Pb4SeS3 (R-3m) by r2SCAN+rVV10 -> density 7.75 g/cc, decomposition energy ΔEd (compound minus competing phases) 4 meV per atom, E_coh per atom 3.71 eV atom⁻¹
Zn4BeS5 (I-4) by DFT (r2SCAN) -> mean atomic volume 18.4 Å^3/atom
CdSnF6 (R-3), (01-12) facet by DFT (r2SCAN) -> IP 10.14 eV
TbS (Pm-3m) by DFT (r2SCAN) -> density 8.00 g/cc, decomposition energy ΔEd (compound minus competing phases) 375 meV per atom, total DOS at the Fermi energy 0.40 per eV per atom [experiment: TbS (NaCl type, Fm-3m): density 7.56 g/cm³]
TiNb4Se2S2 (C2/m) by DFT (r2SCAN) -> minimum over directions of the r2SCAN phonon-limited resistivity ρ at 300 K 67.69 μΩ-cm, resistivity anisotropy ρ_max/ρ_min (r2SCAN) 1.60, ρph(77 K) from Ziman's formula with r2SCAN 13.84 μΩ-cm, phonon-limited (1/ρ)(dρ/dT) at T = 300 K from r2SCAN 0.366 % per K, τ_Drude(300 K) 6.06 fs, r2SCAN plasma frequency 3.02 eV
Sr2FePdO6 (P21/c) by r2SCAN+U -> max. atomic moment 3.76 μ_B, saturation magnetization 0.00 T, magnitude of the spin polarization at the Fermi level 0.00 %, energy by which FM order is favored over the best competing order -49 meV per magnetic atom
TbPdAs (Pnma), compare: elements by RPBE (remark: 4f levels left out) -> V_RPBE 20.12 Å^3/atom, RPBE formation energy -1.137 eV atom⁻¹
HfCo2Si2 (I4/mmm) by DFT (r2SCAN) -> ratio of the second-largest to the largest principal plasma energy 0.66, α_sol (flat surface) 45 %, luminous transmittance in daylight (10 nm film) 30 %, plasmonic quality factor −ε1/ε2 at 633 nm 0.00, R(633 nm) 49 %, reflectance difference between polarizations at 633 nm 19 points
CuAlSeS (I212121), temperature: 600, carriers: holes, doping: 19 by AMSET, without screening, in r2SCAN with spin-orbit coupling -> hole mobility at 600 K (AMSET) 6 cm² V⁻¹ s⁻¹, S (AMSET, p = 10¹⁹ cm⁻³, T = 600 K) 523 uV/K, AMSET power factor S²σ at optimal hole doping at 600 K 13.2 μW/(cm K²)
Nb5Cu4Si4 (I4/m), (301) facet by DFT (r2SCAN) -> E_surf 2.28 J/m²
CoCrO4 (Cmcm) by Boltzmann equation in r2SCAN+U -> proportion of κ_lat due to intermode phonon tunnelling at 300 K (Boltzmann transport, r²SCAN+U) 3.22 %, average phonon linewidth-to-frequency ratio at 300 K from the Boltzmann transport equation with r2SCAN+U 1.76 %
n = 2 Ruddlesden–Popper Sr3Ti2O7 by r2SCAN+rVV10 -> mean atomic volume 12.8 Å^3/atom [experiment: volume 12.92 Å³/atom (diffraction)]
1T-ZrTe2 (P-3m1) by rev-vdW-DF2 -> ΔEf -0.90 eV atom⁻¹ [experiment: formation enthalpy -294.1 kJ/mol (powder, 298.15 K, fluorine combustion calorimetry)]
PbLa3O6 (R-3) by DFT (r2SCAN) -> κph,a (300 K, r2SCAN BTE) 2.36 W m-1 K-1, lattice thermal cond. κ_latt ∥ b (T = 300 K, r2SCAN, Boltzmann eq.) 2.36 W m-1 K-1, lattice thermal conductivity along [001] at 300 K obtained by solving the BTE with r2SCAN force constants 2.44 W m-1 K-1, r2SCAN BTE mean free path Λ50 at 50% thermal conductivity accumulation at 300 K 42.1 nm, κL (avg., isotopically pure, 300 K, r2SCAN-BTE) 2.39 W m-1 K-1, four-phonon contribution to the total scattering rate of heat-carrying phonons at 300 K (BTE, r2SCAN) 12.7 %
Cu2InGaS4 (I-4) by DFT (r2SCAN) -> density 4.59 g/cc, decomposition energy ΔEd (compound minus competing phases) 4 meV per atom, E_coh per atom 3.78 eV atom⁻¹
AgZnGaS3 (C2221), temperature: 600, bands: hse06, carriers: holes, doping: 19 by strained cells' stresses (r2SCAN) -> longitudinal (P-wave) modulus fed into AMSET 107 GPa
Hf4GaGe (P4/mcc) by DFT (r2SCAN) -> mean atomic volume 19.4 Å^3/atom
SrAgTeF (P4/nmm) by r2SCAN+rVV10 -> κph,a (300 K, r2SCAN BTE) 1.06 W m-1 K-1, lattice thermal cond. κ_latt ∥ b (T = 300 K, r2SCAN, Boltzmann eq.) 1.06 W m-1 K-1, lattice thermal conductivity along [001] at 300 K obtained by solving the BTE with r2SCAN force constants 0.73 W m-1 K-1, r2SCAN BTE mean free path Λ50 at 50% thermal conductivity accumulation at 300 K 4.6 nm, κL (avg., isotopically pure, 300 K, r2SCAN-BTE) 0.95 W m-1 K-1, four-phonon contribution to the total scattering rate of heat-carrying phonons at 300 K (BTE, r2SCAN) 23.8 %
V3BO6 (Pnma) by DFT (r2SCAN) -> density 4.56 g/cc, decomposition energy ΔEd (compound minus competing phases) -22 meV per atom, E_coh per atom 6.39 eV atom⁻¹
HfW (Pm-3m) by DFT (r2SCAN) -> bulk modulus B 184 GPa
NaIn5S8 (R-3m) by r2SCAN+rVV10 -> computed E_gap 1.04 eV [experiment: NaIn5S8 (alloy, Fd-3m): band gap 2.4 eV (optical gap)]
BaSiO3 (P212121) by DFT (r2SCAN) -> density 4.41 g/cc, decomposition energy ΔEd (compound minus competing phases) 15 meV per atom, E_coh per atom 6.27 eV atom⁻¹ [experiment: density 4.4 g/cm³ (given as specific gravity)]
Magnéli phase V5O9 (P-1) by DFT (r2SCAN) -> density 4.74 g/cc, decomposition energy ΔEd (compound minus competing phases) -1 meV per atom, E_coh per atom 6.16 eV atom⁻¹
Sr3Au4Ge4 (Immm) by the Boltzmann equation for a metal (on r2SCAN's electron-phonon coupling, with PBEsol's spin-orbit correction) -> electron mean free path λ at 300 K (r2SCAN, with any SOC correction) 3.4 nm, phonon contribution to the electrical resistivity at 300 K 63.58 μΩ-cm, line resistivity at 8 nm linewidth and 300 K (square cross-section, r2SCAN with any spin-orbit coupling correction) 63.5 μΩ-cm, electron Drude lifetime τD at T = 300 K from r2SCAN, with spin–orbit correction if any 5.7 fs, resistivity along the most resistive direction divided by that along the least resistive (r²SCAN, any spin-orbit correction included) 1.95, r2SCAN electron-phonon resistivity at 300 K in the lowest-resistivity direction, including any SOC correction 48.71 μΩ-cm
CrSb2S4Br (C2/m), (001) facet by DFT (r2SCAN) -> IP 6.41 eV
HfTa2N (I4/mmm) by DFT (r2SCAN) -> ΔEf -0.92 eV atom⁻¹
Sb2I2F11 (C2) by r2SCAN+rVV10 -> plasma frequency along the b axis 0.08 eV, Drude plasma frequency for E ∥ c 3.28 eV, ωp (maximum over directions) 3.28 eV
Ag2InGaO4 (P-3m1) by DFT (r2SCAN) -> κph,a (300 K, r2SCAN BTE) 11.18 W m-1 K-1, lattice thermal cond. κ_latt ∥ b (T = 300 K, r2SCAN, Boltzmann eq.) 11.18 W m-1 K-1, lattice thermal conductivity along [001] at 300 K obtained by solving the BTE with r2SCAN force constants 17.65 W m-1 K-1, r2SCAN BTE mean free path Λ50 at 50% thermal conductivity accumulation at 300 K 45.9 nm, κL (avg., isotopically pure, 300 K, r2SCAN-BTE) 13.44 W m-1 K-1, four-phonon contribution to the total scattering rate of heat-carrying phonons at 300 K (BTE, r2SCAN) 14.3 %
KAg3In2 (Cmcm) by DFT (r2SCAN) -> elastic shear modulus 18 GPa, modulus of elasticity in tension 46 GPa
Sc5GeTe4 (I4/m) by the bands' velocities (r2SCAN, with PBEsol's spin-orbit correction) -> r2SCAN plasma frequency 3.32 eV
AgCuGa2Se4 (I-4) by DFT (r2SCAN) -> density 5.58 g/cc, decomposition energy ΔEd (compound minus competing phases) 11 meV per atom, E_coh per atom 3.37 eV atom⁻¹
Ba3TeO4Br2 (Amm2) by DFT (r2SCAN) -> net spin moment 0.00 Bohr magnetons per atom